When trigonal ZrMo<sub>3</sub>S<sub>6</sub>Te<sub>2</sub> in P3m1 is calculated with r2SCAN+D3(BJ), the compression modulus is 51 GPa. We ran DFT (PBEsol) on monoclinic Ca<sub>4</sub>Cu<sub>3</sub>AuGa<sub>2</sub> in Cm (+2% (001) biaxial strain, out-of-plane dimension fixed) (remark: without LO-TO splitting) and found that its ω<sub>max</sub>(Γ) is 199 cm⁻¹. When cubic KLiRbIrH<sub>6</sub> in F-43m is calculated with DFT (r2SCAN), the density ρ is 3.858 g/cm^3, the mean distance to the closest neighbouring atom is 1.998 Å, the cell length a is 8.281 Å and the mean distance between the lithium site and the 12 closest atoms is 2.957 Å. When trigonal Sr<sub>2</sub>SeI<sub>2</sub> in P-3m1 (lattice parameters set to Sr<sub>2</sub>TeI<sub>2</sub> values) is calculated with HSE06+D3, the mean distance to the closest neighbouring atom is 3.259 Å and the mean distance between the selenium site and the 6 closest atoms is 3.240 Å. When tetragonal HfV<sub>2</sub>N in P4/nmm is calculated with vdW-DF-cx, the mean atomic volume is 12.7 Å³ per atom. When cubic YScAg<sub>2</sub> in Fm-3m is calculated with hybrid DFT (HSE06), the formation energy from the elements is -0.30 eV atom⁻¹. When InBiSe4 in P2/c is calculated with hybrid DFT (HSE06) (remark: doubtful), the calculated band gap is 0.47 eV. We ran optB86b-vdW on B1 calcium oxide and found that its mean atomic volume is 13.8 Å³ per atom. Experimentally, it has a volume of 13.94 Å³/atom (298 K, diffraction).